Within PBEsol on HSE06 bands + spin-orbit coupling, rutile stannic oxide (No. 136) (-0.5% biaxial strain in the (001) plane) is found to have a directionally averaged electron mobility at room temperature of 330.4 cm2/V·s, an average in-plane electron mobility at room temperature (strain plane) of 282.8 cm2/V·s and a μe at room temperature (⊥ strained plane) of 425.6 cm2/V·s. Experiment gives SnO2 (P42/mnm) an electron mobility of 250 cm²/(V s) (n-type).

stishovite (silicon dioxide) (at 8 GPa) was studied in PBEsol on HSE06 bands + spin-orbit coupling, where its directionally averaged electron mobility at room temperature equals 370.7 cm2/V·s, its electron mobility in the ab plane at room temperature equals 332.1 cm2/V·s and its 300 K electron mobility along the crystallographic c-axis equals 447.7 cm2/V·s. In the lab, SiO2 (amorphous) at ambient pressure shows an electron mobility of 20 cm²/(V s) (300 K, lattice mobility). In the lab, SiO2 (phase not stated) at ambient pressure shows an electron mobility of 20 cm²/(V s) (300 K).

Within PBEsol on HSE06 bands + spin-orbit coupling, H2CdO2 (P-3m1) (+1% biaxial strain in the (0001) plane) is found to have a directionally averaged electron mobility at room temperature of 108.9 cm2/V·s, an average in-plane electron mobility at room temperature (strain plane) of 124.2 cm2/V·s and a μe at room temperature (⊥ strained plane) of 78.31 cm2/V·s.

Within PBEsol on HSE06 bands + spin-orbit coupling, antifluorite lithium sulphide (+1.5% biaxial strain in the (110) plane) is found to have a directionally averaged electron mobility at room temperature of 120.4 cm2/V·s, an average in-plane electron mobility at room temperature (strain plane) of 122.9 cm2/V·s and a μe at room temperature (⊥ strained plane) of 115.3 cm2/V·s.

zinc-blende BeS (F-43m) (-0.5% uniaxial strain along [110]) was studied in PBEsol on HSE06 bands + spin-orbit coupling, where its directionally averaged electron mobility at room temperature equals 582.1 cm2/V·s, its electron mobility parallel to the applied stress at room temperature equals 525.6 cm2/V·s, its electron mobility μe at room temperature averaged over directions normal to the stress axis equals 610.4 cm2/V·s, its hole mobility μh at room temperature (averaged over directions) equals 172.2 cm2/V·s, its hole mobility parallel to the applied stress at room temperature equals 255.3 cm2/V·s and its average μh normal to the stress axis at room temperature equals 130.7 cm2/V·s.

CsAu (Pm-3m) was studied in PBEsol on HSE06 bands + spin-orbit coupling, where its directionally averaged electron mobility at room temperature equals 163.8 cm2/V·s, its average in-plane electron mobility at room temperature (strain plane) equals 163.8 cm2/V·s, its μe at room temperature (⊥ strained plane) equals 163.8 cm2/V·s, its hole mobility μh at room temperature (averaged over directions) equals 386.0 cm2/V·s, its average hole drift mobility in the plane of strain at room temperature equals 386.0 cm2/V·s and its μh (300 K, perpendicular to the strained plane) equals 386.0 cm2/V·s.

sphalerite-type cadmium selenide was studied in PBEsol on HSE06 bands + spin-orbit coupling, where its directionally averaged electron mobility at room temperature equals 749.1 cm2/V·s, its electron mobility parallel to the applied stress at room temperature equals 749.1 cm2/V·s, its electron mobility μe at room temperature averaged over directions normal to the stress axis equals 749.1 cm2/V·s, its hole mobility μh at room temperature (averaged over directions) equals 49.75 cm2/V·s, its hole mobility parallel to the applied stress at room temperature equals 49.75 cm2/V·s and its average μh normal to the stress axis at room temperature equals 49.75 cm2/V·s. As measured, it has an electron mobility of 500 cm²/(V s) (β, single crystal, 300 K, largest measured, nearly pure) and a hole mobility of 10 cm²/(V s) (zincblende, intrinsic).

Within PBEsol on HSE06 bands + spin-orbit coupling, BeSeTeZn (No. 156) (-0.5% biaxial strain in the (0001) plane) is found to have a directionally averaged electron mobility at room temperature of 821.5 cm2/V·s, an average in-plane electron mobility at room temperature (strain plane) of 802.4 cm2/V·s, a μe at room temperature (⊥ strained plane) of 859.5 cm2/V·s, a hole mobility μh at room temperature (averaged over directions) of 225.4 cm2/V·s, an average hole drift mobility in the plane of strain at room temperature of 291.1 cm2/V·s and a μh (300 K, perpendicular to the strained plane) of 93.80 cm2/V·s.

CaGaSiH (P3m1) (+1.5% biaxial strain in the (0001) plane) was studied in PBEsol on HSE06 bands + spin-orbit coupling, where its directionally averaged electron mobility at room temperature equals 245.3 cm2/V·s, its average in-plane electron mobility at room temperature (strain plane) equals 309.5 cm2/V·s, its μe at room temperature (⊥ strained plane) equals 116.8 cm2/V·s, its hole mobility μh at room temperature (averaged over directions) equals 445.6 cm2/V·s, its average hole drift mobility in the plane of strain at room temperature equals 493.9 cm2/V·s and its μh (300 K, perpendicular to the strained plane) equals 349.1 cm2/V·s.

rock-salt BaTe (Fm-3m) (-1% biaxial strain in the (001) plane) was studied in PBEsol on HSE06 bands + spin-orbit coupling, where its directionally averaged electron mobility at room temperature equals 60.21 cm2/V·s, its average in-plane electron mobility at room temperature (strain plane) equals 61.09 cm2/V·s, its μe at room temperature (⊥ strained plane) equals 58.45 cm2/V·s, its hole mobility μh at room temperature (averaged over directions) equals 43.80 cm2/V·s, its average hole drift mobility in the plane of strain at room temperature equals 49.17 cm2/V·s and its μh (300 K, perpendicular to the strained plane) equals 33.05 cm2/V·s.

ordered Mg0.75Zn0.25O (No. 123) was studied in PBEsol on HSE06 bands + spin-orbit coupling, where its directionally averaged electron mobility at room temperature equals 243.9 cm2/V·s, its electron mobility in the ab plane at room temperature equals 251.9 cm2/V·s, its 300 K electron mobility along the crystallographic c-axis equals 227.9 cm2/V·s, its average in-plane electron mobility at room temperature (strain plane) equals 251.9 cm2/V·s and its μe at room temperature (⊥ strained plane) equals 227.9 cm2/V·s.

MgZnO2 (P3m1) (-2% biaxial strain in the (0001) plane) was studied in PBEsol on HSE06 bands + spin-orbit coupling, where its directionally averaged electron mobility at room temperature equals 180.7 cm2/V·s, its average in-plane electron mobility at room temperature (strain plane) equals 191.7 cm2/V·s and its μe at room temperature (⊥ strained plane) equals 158.6 cm2/V·s.

Within PBEsol on HSE06 bands + spin-orbit coupling, BCa3N3 (No. 123) is found to have a directionally averaged electron mobility at room temperature of 109.0 cm2/V·s, an electron mobility in the ab plane at room temperature of 95.63 cm2/V·s, a 300 K electron mobility along the crystallographic c-axis of 135.7 cm2/V·s, an average in-plane electron mobility at room temperature (strain plane) of 95.63 cm2/V·s and a μe at room temperature (⊥ strained plane) of 135.7 cm2/V·s.

Within PBEsol on HSE06 bands + spin-orbit coupling, rock-salt calcium telluride (No. 225) (at 0.5 GPa) is found to have a directionally averaged electron mobility at room temperature of 101.1 cm2/V·s and a hole mobility μh at room temperature (averaged over directions) of 82.88 cm2/V·s.

Within PBEsol on HSE06 bands + spin-orbit coupling, SrGaGeH (P3m1) is found to have a directionally averaged electron mobility at room temperature of 219.2 cm2/V·s, an electron mobility in the ab plane at room temperature of 294.1 cm2/V·s, a 300 K electron mobility along the crystallographic c-axis of 69.53 cm2/V·s, an average in-plane electron mobility at room temperature (strain plane) of 294.1 cm2/V·s, a μe at room temperature (⊥ strained plane) of 69.53 cm2/V·s and a hole mobility μh at room temperature (averaged over directions) of 359.0 cm2/V·s.

zinc-blende beryllium selenide (+1.2% uniaxial strain along [110]) was studied in PBEsol on HSE06 bands + spin-orbit coupling, where its directionally averaged electron mobility at room temperature equals 555.6 cm2/V·s, its electron mobility parallel to the applied stress at room temperature equals 729.0 cm2/V·s, its electron mobility μe at room temperature averaged over directions normal to the stress axis equals 469.0 cm2/V·s, its hole mobility μh at room temperature (averaged over directions) equals 307.9 cm2/V·s, its hole mobility parallel to the applied stress at room temperature equals 191.4 cm2/V·s and its average μh normal to the stress axis at room temperature equals 366.2 cm2/V·s.

Within PBEsol on HSE06 bands + spin-orbit coupling, wurtzite ZnO (P63mc) (+2.4% biaxial strain in the (0001) plane) is found to have a directionally averaged electron mobility at room temperature of 294.8 cm2/V·s, an average in-plane electron mobility at room temperature (strain plane) of 329.9 cm2/V·s and a μe at room temperature (⊥ strained plane) of 224.8 cm2/V·s. Experiment gives unstrained ZnO (zincite, P63mc) an electron mobility of 200 cm²/(V s) (lattice mobility).

Within PBEsol on HSE06 bands + spin-orbit coupling, Al2N3Sc (No. 156) is found to have a directionally averaged electron mobility at room temperature of 62.91 cm2/V·s, an electron mobility in the ab plane at room temperature of 50.65 cm2/V·s, a 300 K electron mobility along the crystallographic c-axis of 87.44 cm2/V·s, a hole mobility μh at room temperature (averaged over directions) of 13.79 cm2/V·s, a hole mobility perpendicular to the c axis at room temperature of 10.38 cm2/V·s and a c-axis hole mobility at room temperature of 20.62 cm2/V·s.

Within PBEsol on HSE06 bands + spin-orbit coupling, rhombohedral aluminium carbide is found to have a directionally averaged electron mobility at room temperature of 250.2 cm2/V·s, an electron mobility in the ab plane at room temperature of 311.4 cm2/V·s, a 300 K electron mobility along the crystallographic c-axis of 127.7 cm2/V·s, an average in-plane electron mobility at room temperature (strain plane) of 311.4 cm2/V·s, a μe at room temperature (⊥ strained plane) of 127.7 cm2/V·s and a hole mobility μh at room temperature (averaged over directions) of 22.58 cm2/V·s.

zinc-blende InP (F-43m) (at 4 GPa) was studied in PBEsol on HSE06 bands + spin-orbit coupling, where its directionally averaged electron mobility at room temperature equals 3185 cm2/V·s and its hole mobility μh at room temperature (averaged over directions) equals 198.1 cm2/V·s. As measured, InP (cubic, -43m, F-43m) has an electron mobility of 4600 cm²/(V s) (300 K, undoped). As measured, InP (cubic, F-43m) at ambient pressure has a hole mobility of 150 cm²/(V s) (300 K).

2H-SnS2 (P-3m1) (+0.5% biaxial strain in the (0001) plane) was studied in PBEsol on HSE06 bands + spin-orbit coupling, where its directionally averaged electron mobility at room temperature equals 73.92 cm2/V·s, its average in-plane electron mobility at room temperature (strain plane) equals 77.73 cm2/V·s, its μe at room temperature (⊥ strained plane) equals 66.29 cm2/V·s, its hole mobility μh at room temperature (averaged over directions) equals 19.64 cm2/V·s, its average hole drift mobility in the plane of strain at room temperature equals 6.038 cm2/V·s and its μh (300 K, perpendicular to the strained plane) equals 46.85 cm2/V·s. Measurements on unstrained SnS2 (P-3m1) find an electron mobility of 50 cm²/(V s) (single crystal).

Within PBEsol on HSE06 bands + spin-orbit coupling, AlBN2 (No. 156) (-2.25% uniaxial strain along [1-100]) is found to have a directionally averaged electron mobility at room temperature of 132.3 cm2/V·s, an electron mobility parallel to the applied stress at room temperature of 100.2 cm2/V·s, an electron mobility μe at room temperature averaged over directions normal to the stress axis of 148.4 cm2/V·s, a hole mobility μh at room temperature (averaged over directions) of 28.14 cm2/V·s, a hole mobility parallel to the applied stress at room temperature of 51.48 cm2/V·s and an average μh normal to the stress axis at room temperature of 16.46 cm2/V·s.

cubic boron nitride was studied in PBEsol on HSE06 bands + spin-orbit coupling, where its directionally averaged electron mobility at room temperature equals 1148 cm2/V·s, its average in-plane electron mobility at room temperature (strain plane) equals 1148 cm2/V·s, its μe at room temperature (⊥ strained plane) equals 1148 cm2/V·s, its hole mobility μh at room temperature (averaged over directions) equals 340.1 cm2/V·s, its average hole drift mobility in the plane of strain at room temperature equals 340.1 cm2/V·s and its μh (300 K, perpendicular to the strained plane) equals 340.1 cm2/V·s. When it is measured, the electron mobility is 825 cm²/(V s) (295 K, Hall mobility, Hall effect) and the hole mobility is 500 cm²/(V s) (cubic, 300 K).

B2AsSb (R3m) (+1.5% uniaxial strain along [0001]) was studied in PBEsol on HSE06 bands + spin-orbit coupling, where its directionally averaged electron mobility at room temperature equals 628.8 cm2/V·s, its electron mobility parallel to the applied stress at room temperature equals 708.2 cm2/V·s, its electron mobility μe at room temperature averaged over directions normal to the stress axis equals 589.1 cm2/V·s, its hole mobility μh at room temperature (averaged over directions) equals 3286 cm2/V·s, its hole mobility parallel to the applied stress at room temperature equals 1206 cm2/V·s and its average μh normal to the stress axis at room temperature equals 4326 cm2/V·s.